- Heusler MnCo2Si (space group Fm-3m): HSE06 density of states within about 0.4 eV of the Fermi level 0.285 states/eV per atom, spin polarisation near the Fermi level 23.07 %, largest spin moment on one atom 3.475 μB; vs observed: ordered moment 3.57 μB (Heusler, for Mn)
- AuBaSn3 (space group I4mm, no. 107), (100) surface plane, 5.0 Å film: r2SCAN mean distance to the nearest neighbour 2.942 Å, distance between the film's outermost nuclei 3.338 Å, shortest distance between two atoms 2.742 Å
- Au2Nb (space group I4/mmm, no. 139): r²SCAN+SOC volume 17.3 Å³ per atom; vs observed: Au2Nb (P6/mmm): volume 16.69 Å³/atom (diffraction)
- AgCu4Ni3 (space group Pmm2, no. 25), substitutional cadmium impurity at the silver site, 1 in 4: PBEsol density of states within about 0.4 eV of the Fermi level 0.957 states/eV per atom, largest spin moment on one atom 0.000 μB